Au₅AgPd₂Hf₄ [I4mm] (I4mm ordered phase, 40% dissimilar pairs) was studied in LAK, where its density of states N(E) averaged over approximately E_F ± 0.4 eV equals 0.278 states/eV per atom.

Y₆Sb₅S [C2/m] (at the lattice parameters of Y₆As₅S) was studied in r²SCAN, where its density of states N(E) averaged over approximately E_F ± 0.4 eV equals 0.180 states/eV per atom.

Within DFT-LDA, C₁₀H₆Br₂AgI₄N₂ [P1̄] (at 1 gigapascals) (remark: doubtful: the average over energy may be far from the value at the Fermi level itself, and can even change the other way) is found to have a density of states N(E) averaged over approximately E_F ± 0.4 eV of 0.117 states/eV per atom.

Pd3AuIn5Sn3 [Cm] was studied in GGA-PBEsol, where its density of states N(E) averaged over approximately E_F ± 0.4 eV equals 0.348 states/eV per atom.

Within HSE, Ta5VRhNi [P1] (P1 order with 50% unlike pairs) is found to have a density of states N(E) averaged over approximately E_F ± 0.4 eV of 0.632 states/eV per atom.

Sc2Pd4ZnIn [C2/m] (C2/m order) was studied in r²SCAN, where its density of states N(E) averaged over approximately E_F ± 0.4 eV equals 0.516 states/eV per atom and its configurational energy (R3̄m ordering taken as zero) equals -2.014 meV/atom.

Within GGA-PBEsol, Rh₄Y₃CeP₄ [C2] ((001) in-plane biaxial strain of -1%) (remark: doubtful: the average over energy may be far from the value at the Fermi level itself, and can even change the other way) is found to have a density of states N(E) averaged over approximately E_F ± 0.4 eV of 0.912 states/eV per atom.

Within r²SCAN, TiNiSi-type CoMnSi is found to have a density of states N(E) averaged over approximately E_F ± 0.4 eV of 0.316 states/eV per atom, a spin polarization ratio near the Fermi energy of -9.77 % and a maximum site-projected spin moment of 3.422 μB. Measurements on CoMnSi (Pnma) find an ordered moment of 2.6 μB (TiNiSi type, for Mn).

Nb₇Hf₂C₆ [P1] was studied in HSE, where its density of states N(E) averaged over approximately E_F ± 0.4 eV equals 0.237 states/eV per atom.

B6P3BiSb2 [P3m1] was studied in r²SCAN, where its density of states N(E) averaged over approximately E_F ± 0.4 eV equals 0.050 states/eV per atom, its isotropic shear modulus μ (Hill approximation) equals 101.3 GPa, its Young's modulus (Voigt–Reuss–Hill average) equals 238.0 GPa, its single-crystal elastic constant C11 equals 257.1 GPa, its single-crystal elastic constant C12 equals 60.25 GPa and its single-crystal elastic constant C13 equals 37.51 GPa.

Within r²SCAN, CoMnV₆ [Cmmm] (P4/mmm-ordered) is found to have a density of states N(E) averaged over approximately E_F ± 0.4 eV of 0.841 states/eV per atom.

Within MS2, GaW₃C₂ [P6₃/mmc] (at 12 gigapascals) is found to have a density of states N(E) averaged over approximately E_F ± 0.4 eV of 0.587 states/eV per atom.

Within MGGAC, Fe₅NbHf₄ [P4/mmm] (opposite spins on successive (110) layers) is found to have a density of states N(E) averaged over approximately E_F ± 0.4 eV of 0.474 states/eV per atom and a maximum site-projected spin moment of 1.016 μB.

Within r²SCAN, Cu₁₁Co [C2/m] ((010) in-plane biaxial strain of +1.5%) is found to have a density of states N(E) averaged over approximately E_F ± 0.4 eV of 0.335 states/eV per atom, a spin polarization ratio near the Fermi energy of -14.57 %, a maximum site-projected spin moment of 1.903 μB and an average in-plane stress (tensile positive) of 4.183 GPa.

Mn₂LaSi₂N [Cmmm] was studied in TM, where its density of states N(E) averaged over approximately E_F ± 0.4 eV equals 0.586 states/eV per atom and its maximum site-projected spin moment equals 2.159 μB.

NbP (niobium monophosphide) [Pnma] was studied in HISS, where its density of states N(E) averaged over approximately E_F ± 0.4 eV equals 0.335 states/eV per atom.

Within r²SCAN+D3(BJ), Te₃As₄ [R3̄m] (remark: doubtful: the k-mesh, or the interpolation on it, may be too coarse) is found to have a density of states N(E) averaged over approximately E_F ± 0.4 eV of 0.195 states/eV per atom.

SnNb₃S₅Se₃ [P3m1] (at 0.5 gigapascals) was studied in HSE, where its density of states N(E) averaged over approximately E_F ± 0.4 eV equals 0.383 states/eV per atom.

ReTa₄Te₁₀ [Cm] ((001) in-plane biaxial strain of -2%) was studied in rVV10, where its density of states N(E) averaged over approximately E_F ± 0.4 eV equals 0.546 states/eV per atom, its E(ε) − E(0) equals 5.947 meV/atom and its average in-plane stress (tensile positive) equals -1.670 GPa.

Within GGA-PBEsol, Mn₆ZrGe₆ [P6/mmm] (ferromagnetic alignment) is found to have a density of states N(E) averaged over approximately E_F ± 0.4 eV of 0.587 states/eV per atom and a maximum site-projected spin moment of 1.962 μB. In the lab, Mn6ZrGe6 (P6/mmm) shows an ordered moment of 2.06 μB (for Mn, 300 K, neutron powder diffraction).

Co₁₃Ti₃ [P6̄m2] (at 16 gigapascals) was studied in SOGGA, where its density of states N(E) averaged over approximately E_F ± 0.4 eV equals 1.134 states/eV per atom, its spin polarization ratio near the Fermi energy equals -32.53 % and its maximum site-projected spin moment equals 1.525 μB.

CdZnCu₂Mg₄Ba₂ [P4mm] was studied in DFT-LDA (remark: doubtful), where its density of states N(E) averaged over approximately E_F ± 0.4 eV equals 0.588 states/eV per atom.

AgCd₃Sc₈ [C2/m] was studied in mBEEF, where its density of states N(E) averaged over approximately E_F ± 0.4 eV equals 1.299 states/eV per atom.

Al₅CdIr₆ [Cmmm] was studied in GGA-PBEsol, where its density of states N(E) averaged over approximately E_F ± 0.4 eV equals 0.166 states/eV per atom.